DFT results

Na2AuSn [F-43m] by PET-MAD-S 1.6 (machine-learned potential) => bulk modulus 45 GPa
Pb3SiO [Pm-3m] by HSE06 hybrid DFT => calculated band gap 0.00 eV
TiVO3 [R-3], biaxial ε∥ = -2%, (0001) plane by DFT (PBE) (remark: not the ground state) => volume 10.1 Å³/atom
Fe3Co3S8 [R-3m], +3% equibiaxial strain in (0001), other strain components zero by SevenNet-0 (machine-learned potential) => energy relative to the unstrained cell 20.81 meV/atom, mean in-plane stress, positive in tension 7.095 GPa
fluorite-type CoSi2 by GFN1-xTB (tight binding) => volume 13.7 Å³/atom [experimental value: volume = 12.87 Å³/atom (diffraction)]
ZnSiO3 [Pnma] by rigid-ion Morse (force field) => bulk modulus 242 GPa [experimental value: ZnSiO3 (ilmenite): bulk modulus = 216 GPa (K' assumed 4, static compression XRD)]
ordered Cd0.25Zn0.25Hg0.5Te [P-42m], +3% axial strain along [001] at fixed cross-section by DFT-LDA => lowest optical phonon at the zone centre (negative if imaginary) 24.90 cm⁻¹
SnSi3O8 [P3] by DFT (PBEsol) => formation energy -2.48 eV/atom
tetragonal ZrO2, uniaxial strain ε = +0.75% along [110] by DFT (PBEsol) => volume 11.1 Å³/atom [experimental value: unstrained ZrO2 (P42/nmc): volume = 11.16 Å³/atom (diffraction)]
SiSe2 [Ibam] by PBE+D3(BJ) => static dielectric constant 7.0
NbTi3O8 [Immm], biaxial ε∥ = -1.5%, (001) plane by DFT (PBE) (remark: doubtful: the average over energy may be far from the value at the Fermi level itself, and can even change the other way) => density of states within about 0.4 eV of the Fermi level 0.340 states/eV per atom
Al2RuFeO6 [R3], +2.25% biaxial strain in the (0001) plane by PET-OMat-S (machine-learned potential) => energy relative to the unstrained cell 11.54 meV/atom, mean in-plane stress, positive in tension 8.140 GPa
CdZnO2 [P3m1], +1.5% biaxial strain in the (0001) plane by DFT-LDA => energy relative to the unstrained cell 2.606 meV/atom, mean in-plane stress, positive in tension 2.162 GPa
K3PdNiO4 [Cmcm] by PBE+U => lattice constant a 6.148 Å, lattice constant b 9.303 Å, lattice constant c 11.18 Å
In2GaSe3 [Immm], using the In2GaTe3 cell parameters by DFT (PBEsol) => density of states within about 0.2 eV of the Fermi level 0.378 states/eV per atom
TiCoSi [P-62m] by DFT (PBEsol) => density of states within about 0.2 eV of the Fermi level 0.754 states/eV per atom
MnFeCo3Ni3 [P4mm] by PET-OMat-S (machine-learned potential) (remark: without LO-TO splitting) => highest zone-center phonon 282 cm-1
Nb2ZrSiO8 [Pmm2] by PET-OMat-S (machine-learned potential) => lowest optical phonon at the zone centre (negative if imaginary) -233.8 cm⁻¹
ordered AlP0.25As0.75 [P3m1] by GFN1-xTB (tight binding) (remark: without LO-TO splitting) => highest zone-center phonon 414 cm-1
wurtzite GaN [P6_3mc], biaxial ε∥ = +1%, (0001) plane by PET-OMAD-S (machine-learned potential) => volume 11.6 Å³/atom [experimental value: unstrained GaN (P63mc): volume = 11.52 Å³/atom (diffraction)]
ScVCu2 [P4/mmm] by SevenNet-l3i5 (machine-learned potential) => volume 15.4 Å³/atom
ordered W0.75Mo0.25Se2 [Pmm2] by MACE-MPA-0+D3(BJ) (machine-learned potential) => formation energy -0.63 eV/atom
InAuAl2P4 [Pmm2], -0.8% uniaxial strain along [010] by DFT (PBEsol) => density of states within about 0.2 eV of the Fermi level 0.330 states/eV per atom, energy relative to the unstrained cell 0.138 meV/atom, uniaxial stress, positive in tension -0.481 GPa
NbMoS3Se [P3m1] by optB88-vdW => density of states within about 0.2 eV of the Fermi level 0.475 states/eV per atom
gamma-Mg2SiO4, uniaxial strain ε = +2% along [001] by HSE06@PBE => calculated smallest direct gap 6.794 eV [experimental value: unstrained Mg2SiO4 (forsterite, Pnma): band gap = 7.8 eV]
WHfSTe3, sheet, on the lattice of WMoSTe3 by DFT (PBEsol) (remark: doubtful) => work function 4.70 eV
ordered In0.5Al0.5N [P3m1], biaxial ε∥ = +2%, (10-10) plane by HSE06@PBE => calculated smallest direct gap 1.763 eV [experimental value: In0.5Al0.5N (alloy, wurtzite, P63mc): optical gap = 2.56 eV (film, sputtered on sapphire, degenerate n-type 10^20-10^21 cm-3, Burstein-Moss shifted)]
ordered PbS0.5Se0.5 [P2/m], +2% equibiaxial strain in (010), other strain components zero by HSE06 hybrid DFT => calculated smallest direct gap 0.858 eV [experimental value: unstrained PbS0.5Se0.5 (alloy, Fm-3m): band gap = 0.33 eV (300 K)]
InNbS3, sheet, +1.5% biaxial strain in its plane by r2SCAN meta-GGA (remark: doubtful) => density of states within about 0.2 eV of the Fermi level 0.359 states/eV per atom
ordered Zr0.25Ti0.75O2 [Pm], uniaxial strain ε = -2% along [100] by DFT (PBEsol) => calculated band gap 3.05 eV
AlTaSe4 [P-6m2] by TPSS (remark: doubtful: it includes the strain energy of another functional's geometry) => formation energy -0.59 eV/atom
ordered Ge0.5Si0.5SSe [C2], uniaxial strain ε = +1% along [001] by GW (G0W0 from PBEsol) => calculated band gap 2.81 eV